[mTASK] CsRbC2N2 (Pc), 2 + 2 superlattice: median energy of optical transitions = 14.55 eV
[DFT (LDA)] barium magnesium antimonide BaMg2Sb2 (#139) (remark: doubtful: it includes the strain energy of another functional's geometry): heat of formation = -0.80 eV/atom
[DFT-r2SCAN] TiNbIr2SiGe (P-6m2), 2 + 2 superlattice (remark: doubtful: the cell's symmetry or starting geometry may have kept it from a lower structure): heat of formation = -0.76 eV/atom
[r2SCAN+D3(BJ)] 3R-TaS2 (R3m): crystallographic density Dx = 6.984 g/cm³, average distance from each atom to its closest neighbor = 2.466 Å, a-axis lattice constant = 3.321 Å, length of lattice vector c = 18.30 Å, mean bond length at the S site for 3-fold coordination = 2.467 Å [experiment: a = 3.32, c = 17.94 Å (3-layer polytype, powder X-ray diffraction); TaS2 (trigonal): density 7.1 g/cm³ (powder, pyknometric)]
[PBEsol+DMFT] intermetallic TaNbMn2Ni4 (#129), 2/2 superlattice: maximum long-time d-shell magnetic moment in the paramagnetic phase = 2.186 Bohr magnetons, max. instantaneous d moment = 2.781 Bohr magnetons
[PBEsol+D3(BJ)] Ba2H2O2BrCl (#156), 1/1 superlattice: V/N = 21.3 Å³/atom
[r2SCAN+rVV10] rhenium tungsten telluride ReWTe4 (#187), 1/1 superlattice: V/N = 26.0 Å³/atom
[DFT-r2SCAN] Mg2Cd4S4TeSe (#8): mean bond length at the Cd site for 4-fold coordination = 2.607 Å
[r2SCAN+rVV10] yttrium platinum germanide YPtGe2 (#63) (remark: doubtful: it includes the strain energy of another functional's geometry): heat of formation = -0.90 eV/atom
[DFT-r2SCAN] CuAgAl2O4 (R-3m), 2 + 2 superlattice: V/N = 10.5 Å³/atom
[DFT-r2SCAN] intermetallic RhPt2 (#139): electronic density of states near the Fermi level (within about 0.4 eV) = 1.601 states/eV per atom
[CAM-B3LYP] sodium silver cadmium selenide NaAgCdSe2 (#156): calculated electronic band gap = 3.32 eV